DFT results

Calculations on a phosphorus atom occupying a selenium lattice site (site 1 of 3) in Pt2TiSe6 [P-3m1, No. 164] (site fraction 1/24) with PBE+D3(BJ) yield a lattice constant a of 3.680 Å, a lattice constant c of 15.56 Å, a mean distance from the doped site to its 3 nearest neighbours of 2.382 Å and a change in volume per atom of -1.010 %.

With DFT-PBE, we obtain for GeSi2 [C2/m, No. 12] a lattice constant a of 17.12 Å, a lattice constant b of 3.939 Å, a lattice constant c of 7.878 Å, a density of 3.310 g/cm³, a mean distance to the nearest neighbour of 2.390 Å and a β of the conventional cell of 103.3 °.

In experiments on NbSrO3 (Pm-3m), a = 4.02 Å (cubic perovskite). Calculations on cubic perovskite NbSrO3 with DFT-PBE yield a lattice constant a of 4.062 Å, a density of 5.663 g/cm³, a mean distance to the nearest neighbour of 2.199 Å and a mean distance from Nb to its 6 nearest neighbours of 2.031 Å.

With DFT-r2SCAN, we obtain for AuPt [P-6m2, No. 187] a lattice constant a of 2.803 Å, a lattice constant c of 4.829 Å, a density of 19.81 g/cm³, a mean distance to the nearest neighbour of 2.803 Å and a shortest distance between two atoms of 2.803 Å.

Calculations on ordered Ga0.5Al0.5N [Cm, No. 8] with DFT-PBEsol yield a lattice constant a of 11.55 Å, a lattice constant b of 3.148 Å, a lattice constant c of 5.444 Å, a density of 4.745 g/cm³, a mean distance to the nearest neighbour of 1.905 Å and a β of the conventional cell of 118.1 °.

Calculations on O substituting for P in ZrRuP [Pnma] (12.5% O) with DFT-PBEsol yield a lattice constant a of 6.455 Å, a lattice constant b of 3.798 Å, a lattice constant c of 7.249 Å, a mean distance from the doped site to its 9 nearest neighbours of 2.614 Å and a change in volume per atom of -1.028 %.

With DFT-PBEsol, we obtain for a gallium atom occupying a zinc lattice site in zincite (zinc(II) oxide) (site fraction 1/18) a lattice constant a of 3.240 Å, a lattice constant c of 5.245 Å, a mean distance from the doped site to its 4 nearest neighbours of 1.884 Å and a change in volume per atom of 0.532 %.

With DFT-PBEsol, we obtain for O substituting for N (site 4 of 4) in alpha-Si3N4 [P31c] (1 in 16) a lattice constant a of 7.800 Å, a lattice constant c of 5.644 Å, a mean distance from the doped site to its 3 nearest neighbours of 1.803 Å and a change in volume per atom of 0.832 %.